At the SevenNet-l3i5 (machine-learned potential) level, VTi2ZrHfN5 (space group #44) shows a bulk modulus B0 of 262 GPa.

At the HSE06@PBE level, the (010) AlIn2As2Sb surface (space group #44) (8.6 Å thick film) (remark: doubtful: the k-points may have missed a band edge, or a crossing of bands) shows a calculated bandgap of 1.26 eV.

According to PBE0@PBE, La3NbO7 (space group Cmcm) has a calculated bandgap of 5.53 eV. In experiments on La3NbO7 (phase not stated), the band gap is 3.9 eV (powder).

According to DFT (LDA), the (0001) ilmenite-type lithium metaniobate surface (space group #148) (4.7 Å thick film) (remark: doubtful: it includes the strain energy of another functional's geometry) has an E_surf of 0.36 J/m2.

At the PBE0@PBE level, a 2D slab of Sn3Ge5S4Se4 (space group #6) (2-layer stack) (remark: doubtful) shows an ionization potential of 5.33 eV.

At the DFT-HSE06 level, a (10-11) surface slab of Sb (elemental antimony) (thickness ≈ 11 Å) (remark: doubtful: this k-mesh is coarse for a metal) shows an E_vac − EF of 4.73 eV.

At the DFT-PBEsol level, a neutral B interstitial in Hf2GaSb3 (space group P-4m2) (24-atom cell) shows a density of states within about 0.4 eV of the Fermi energy of 0.355 states/eV per atom.

At the RPBE level, the neutral oxygen vacancy (next to 4 In) in In5CuO8 (space group #216) (28-atom host supercell) shows a density of states within about 0.4 eV of the Fermi energy of 0.258 states/eV per atom.

According to r²SCAN+rVV10, V substituting for W (next to 6 S) in W2S3Se (space group P3m1) (25% V) has a total spin moment per cell of 0.950 Bohr magnetons and a largest local magnetic moment (spin contribution) of 0.983 Bohr magnetons.

According to DFT-PBE, CuAu-ordered Ga2AsP (space group P-4m2) has a volume of 22.2 Å3/atom.

According to DFT-PBE, a substitutional lead dopant in hcp elemental cadmium (biaxial ε∥ = +2% on (0001), doping level 1/36) has a substitution energy of 0.03 eV.

At the AM05 level, a 2D slab of Sn2TiS6 (space group #12) (2-layer stack) shows a conduction-band effective mass of 1.07 mₑ.

According to PBE+D3, a sheet of Mg2SnBr6 (space group C2/m) (2 layers) has an electron affinity (EA) of 3.45 eV.

At the revPBE level, BiAu2Pb6Ag6Sb (space group #38) shows a calculated bandgap of 0.00 eV.

According to HSE06@PBE, silicon-site antimony (site 3 of 4) in SiC (carborundum) (space group #8) (on 1 of 16 sublattice sites) has a calculated widest gap in the density of states around EF of 1.280 eV, a calculated electronic gap between occupied and empty levels of 0.850 eV, a total spin moment per cell of 1 Bohr magnetons and a largest local magnetic moment (spin contribution) of 0.097 Bohr magnetons. When undoped SiC (phase not stated) is measured, the band gap is 2.3 eV (298 K, one of two polymorphs).

According to DFT-PBEsol, Zr4HfN5 (space group #71) has a lattice parameter a of 3.208 Å, a b-axis lattice constant of 4.540 Å, a unit cell dimension c of 16.08 Å, a ρ of 8.697 g cm⁻³, an average nearest-neighbor distance of 2.260 Å and an average distance d_avg from Zr to the 6 nearest atoms of 2.277 Å.

At the DFT-r2SCAN level, Ta3TiO8 (space group #10) shows a magnetic moment of 0.08 μB/atom.

According to DFT-PBEsol, the (100) NiCoTiSi2 surface (space group #119) (5.4 Å thick film) has an average nearest-neighbor distance of 2.291 Å, a vertical distance between the film's topmost and bottommost nuclei of 3.979 Å and a minimum atomic pair distance r_min of 2.177 Å.

At the DFT-PBE level, titanium-site zirconium in NiCoTi2Si8 (space group #65) (on 1 of 4 sublattice sites) shows a lattice parameter a of 7.155 Å, a b-axis lattice constant of 14.11 Å, a unit cell dimension c of 3.578 Å, an average distance from the dopant site to its 8 nearest neighbors of 2.738 Å and a volumetric strain based on volume per atom of 1.868 %.

According to PET-OMat-S (machine-learned potential), the neutral sulfur vacancy (site 2 of 2) in Cd3S2Se (space group #157) (36-atom supercell, referenced to the pure elements) has a formation enthalpy of 2.48 eV.

According to PBE+D3(BJ), a 2D slab of TiSTe (space group #156) (3-layer stack) has a cleaving energy of 0.58 J/m2.

According to DFT-PBEsol, Fe3Sn (space group P63/mmc) has a magnetic moment of 1.64 μB/atom. Experimentally, it has a saturation moment per atom of 1.7 μB (single crystal, 2 K, SQUID magnetometry).

According to DFT-PBE, a (001) film of ScLuO3 (about 12 Å thick (on the ordered crystal's own axes), with Se for the outermost O) has a calculated bandgap of 0.53 eV.

According to DFT-r2SCAN, the (001) columbite titanium(IV) oxide surface (7.3 Å thick film) has an E_surf of 1.46 J/m2. In experiments on TiO2 (rutile, P42/mnm), the mean surface energy is 2.2 J/m² (surface enthalpy).

At the DFT-PBEsol level, the (110) NbTiSi4 surface (space group #22) (4.1 Å thick film) shows an E_vac − EF of 4.20 eV.

According to SevenNet-0 (machine-learned potential), a neutral Ge vacancy in Sn2GeSi (space group P-4m2) (under +0.5% of biaxial strain in the (001) plane, 32-atom cell, from the pure elements) has a formation enthalpy of 0.86 eV.

According to DFT-r2SCAN, Al5Cu4Fe (space group #123) has a calculated bandgap of 0.00 eV.

According to WC, the (010) Nb2AsP surface (space group #44) (8.5 Å thick film) has an E_vac − EF of 4.69 eV.

According to DFT-r2SCAN, a neutral indium interstitial in GaIn2N3 (space group #156) (36-atom host supercell) (remark: doubtful: the moment doesn't fit the electron count, so bands are partly filled on this k-mesh) has a total spin moment per cell of 0.840 Bohr magnetons and a largest local magnetic moment (spin contribution) of 0.118 Bohr magnetons.

According to SevenNet-l3i5 (machine-learned potential), IrNi3 (space group #221) has a bulk modulus B0 of 254 GPa.

At the DFT-PBE level, the (100) PVO4 surface (space group #82) (7.9 Å thick film) shows a largest local magnetic moment (spin contribution) of 1.396 Bohr magnetons.

According to DFT (LDA), the (11-20) GaInPSb surface (space group #156) (8.4 Å thick film) (remark: doubtful: it includes the strain energy of another functional's geometry) has an E_surf of 0.59 J/m2.